DFT results

At the r2SCAN+rVV10 level, the (110) surface of cubic AcRh intermetallic [#221] shows a surface energy of 0.91 J/m2. At the r2SCAN+rVV10 level, KLaPt4 [F-43m] shows a calculated band gap of 0.00 eV. At the r2SCAN+rVV10 level, the (11-1) surface of monoclinic cesium lead oxide (Cs2PbO2) [#14] shows a surface energy of 0.30 J/m2. According to PBE, hexagonal SrPt intermetallic [#194] has a density of 8.33 g/cm³, an energy above competing phases of -23 meV/atom, a cohesive energy of 4.39 eV/atom and a states at Fermi level of 0.34 per eV per atom. According to r2SCAN+rVV10, Ge9As [P3m1] has an energy of formation of 0.07 eV/atom. According to VASP (PBEsol with hybrid band edges), a sample of ZnTe grown at 450 °C (anion share 0.3) with 10^17.5 As and 10^17 Cl dopant atoms per cubic centimeter (remark: in holes, at the solubility limit) has a log10 of the doping limit per cm³ of 17.63. At the r2SCAN+rVV10 level, orthorhombic lanthanum rhodium silicide (LaRh3Si2) [#74] shows a net moment of 0.00 μB/atom. According to RPBE against the same mixture, orthorhombic KVO2(OH)2 [#43] (compare: mixture) has an energy in RPBE above the mixture of its competing phases of 15 meV per atom. At the HSE06 level, α-UO3 [#164] shows a calculated band gap of 3.05 eV. Experimentally, UO3 (P-3m1) has a band gap of 2.26 eV (film, UV-vis spectroscopy). At the r2SCAN level, tetragonal lithium indium oxide (LiInO2) [#141] shows an electronic permittivity by r2SCAN of 3.97. At the PBEsol level, a 20-micrometer layer of the 2H polytype of AlGaN2 with 1.2 × 10¹⁶ dopant atoms/cm³ shows an energy above the binaries of 7.9 meV per atom. At the r2SCAN-D4 level, Ni(pyrazine)2ZrF6 at +1% strain shows a binding of Xe of 32.7 kJ/mol. At the DFT code (r2SCAN) level, SnS with 10% SnSe, doped with 10^17.8 cm⁻³ Na, grown at 400 °C with anion share 0.85 (remark: an upper limit) shows a log10 of the compensating charge per cm³ of 12. At the r2SCAN+D4 level, monoclinic ZrNF [#14] shows an energy of formation of -2.89 eV/atom. According to r2SCAN+rVV10, a neutral vacancy on the Cu sublattice (V_Cu) in monoclinic CuTe2Br [#14] has an energy of a vacancy of the least electronegative element of 0.76 eV and a change of the net moment by a vacancy of 0.00 μB. According to PBE, the (11-20) surface of hexagonal Li2Ir intermetallic [#191] has a surface energy of 1.08 J/m2.